## TiCoGe (P63/mmc), on the lattice of MnCoGe
DFT (r2SCAN) results
remark: without LO-TO splitting
highest phonon wavenumber at q = 0 (without LO–TO splitting): 330 cm^-1

## Rb2YScS4 (P-3m1)
PET-MAD-S 1.6 (machine-learned potential) results
shear modulus (VRH average): 27.90 GPa
E_VRH: 70.10 GPa
C11: 87.33 GPa
C12: 31.54 GPa
C13: 24.98 GPa
C33: 93.64 GPa

## Al₂AsPSe₆Te₂ (P1, triclinic)
DFT (PBEsol) results
compression modulus: 23 GPa

## BeCdSSe (Pmc2₁, orthorhombic)
SCAN+rVV10 results
formation enthalpy: -0.89 eV/atom

## strontium metaniobate (SrNb₂O₆) (C2/m, monoclinic)
SevenNet-0 (machine-learned potential) results
formation enthalpy: -2.80 eV/atom

## L10 VIr, +1% biaxial strain in the (100) plane
OFR2 results
mean atomic volume: 13.7 Å3/atom
observed: unstrained VIr (P4/mmm): volume = 13.79 Å³/atom (diffraction)

## TaPtCoAl intermetallic (P4mm, tetragonal)
DFT-LDA results
formation enthalpy: -0.68 eV/atom

## Ta₂Mo intermetallic (C2/m, monoclinic)
DFT (r2SCAN) results
volumetric mass density: 14.82 g cm⁻³
avg. NN distance rNN: 2.764 Å
lattice parameter a: 4.565 Å
lattice parameter b: 4.568 Å
cell length c: 5.420 Å
β (conventional cell): 114.8 °

## manganese metasilicate (MnSiO₃) (Pmma, orthorhombic), on the lattice of CuSiO3
r2SCAN+rVV10 results
avg. NN distance rNN: 1.700 Å
⟨dNN⟩ (Mn site, 4-fold coordination): 2.020 Å

## VNi₆Sn intermetallic (P4/mmm, tetragonal)
BEEF-vdW results
density of electronic states g(E) within roughly 0.2 eV on either side of the Fermi level: 0.779 states/eV per atom

## Hf₂TaSe₃Te₃ (P3m1, trigonal), -3% biaxial strain in the (0001) plane
HSE06+D3(BJ) results
calculated band gap: 0.00 eV

## Co₃Ga₂Ge₂ (cobalt gallium germanide) (Immm, orthorhombic)
DFT (PBEsol) results
compression modulus: 161 GPa

## CaPtPb₂O₆ (calcium platinum lead oxide) (Cmmm, orthorhombic), +4.5% uniaxial strain along [100], other dimensions held
DFT (PBEsol) results
remark: without LO-TO splitting
highest phonon wavenumber at q = 0 (without LO–TO splitting): 562 cm^-1

## RbYS₂ (rubidium yttrium sulfide) (P6₃/mmc, hexagonal), +0.75% biaxial strain in the (10-10) plane
hybrid DFT (HSE06) results
calculated minimum vertical band gap: 4.054 eV
E_strain: 0.876 meV atom⁻¹
average in-plane normal stress (+ tensile, − compressive): 0.677 GPa

## SrPb₂Te₃ (strontium lead telluride) (P-3m1, trigonal)
rSCAN results
conduction-band effective mass: 0.20 mₑ

## V₄PtZn intermetallic (P4/mmm, tetragonal)
rSCAN results
remark: doubtful: it includes the strain energy of another functional's geometry
formation enthalpy: -0.18 eV/atom

## HfZr₂GeO₈ (P2/m, monoclinic)
DFT (PBEsol) results
shear modulus (VRH average): 101.4 GPa
E_VRH: 263.5 GPa
isotropic Poisson ratio (VRH): 0.299
isotropic aggregate VP: 7.336 km/s
isotropic aggregate VS: 3.930 km/s

## AlB2-type chromium diboride
PBEsol+DMFT results
largest screened d-shell local moment in the paramagnetic phase: 1.054 μB
max. instantaneous d moment: 2.145 μB
quasiparticle mass renormalisation: 2.584

## Ru3Ni (Pmm2)
DFT (PBEsol) results
isotropic Poisson ratio (VRH): 0.292
isotropic aggregate VP: 6.637 km/s
isotropic aggregate VS: 3.597 km/s
θD from elastic constants: 512.3 K

## SnGeSi₆ (Amm2, orthorhombic)
DFT-LDA results
remark: doubtful: it includes the strain energy of another functional's geometry
formation enthalpy: 0.08 eV/atom

## RbPtO6I (P312)
DFT (PBEsol) results
remark: doubtful
directional harmonic mean hole mass ⟨1/mh*⟩⁻¹: 6.341 mₑ

## magnesium metagermanate (MgGeO₃) (C2/m, monoclinic)
SCAN+rVV10 results
conduction-band effective mass: 0.36 mₑ

## Pb5STe4 (C2/m)
DFT (r2SCAN) results
remark: doubtful
directional harmonic mean hole mass ⟨1/mh*⟩⁻¹: 0.148 mₑ

## Al₄P₃As (R3m, rhombohedral), -1% biaxial strain in the (0001) plane
DFT (PBEsol) results
lowest q = 0 optical phonon frequency ν_opt (minus sign if imaginary): 66.05 cm^-1
κl,avg (300 K): 42.50 W/(m K)
κph(300 K) perpendicular to the c axis: 49.78 W/(m K)
κl,avg (300 K, no isotope scattering): 42.50 W/(m K)